Simulation summary

In experiments on Co2Si (Pnma), the formation enthalpy is -115 kJ/mol (298 K). rev-vdW-DF2 predicts that Co2Si (Pnma) has a formation enthalpy of -0.44 eV atom⁻¹.
Measurements on NdB4 (P4/mbm) find a formation enthalpy of -266 kJ/mol (give or take 0.016, at 298 K). PBE gives NdB4 (P4/mbm) a formation enthalpy of -0.56 eV atom⁻¹.
PBE gives BaCuTeF (P4/nmm) a formation enthalpy of -1.93 eV atom⁻¹.
Experiment gives MnCO3 (R-3c) a formation enthalpy of -895 kJ/mol, or -1.86 eV/atom (298 K). B3LYP predicts that calcite-type MnCO3 has a formation enthalpy of -1.79 eV atom⁻¹.
Experimentally, LaN (Fm-3m) has a formation enthalpy of -72 kcal/mol (298 K). MS2 gives rock-salt LaN (Fm-3m) a formation enthalpy of -1.35 eV atom⁻¹.
Experiment gives Fe4N (Pm-3m) a formation enthalpy of -10.67 kJ/mol (298 K). revPBE predicts that roaldite (Fe4N) has a formation enthalpy of 0.01 eV atom⁻¹.
Experiment gives K2O2 (Cmce) a formation enthalpy of -495.8 kJ/mol (298 K). HSEsol gives K2O2 (Cmce) a formation enthalpy of -1.09 eV atom⁻¹.
Experiment gives SnO2 (P42/mnm) a formation enthalpy of -138 kcal/mol (298 K). r²SCAN predicts that cassiterite (SnO2) has a formation enthalpy of -1.87 eV atom⁻¹.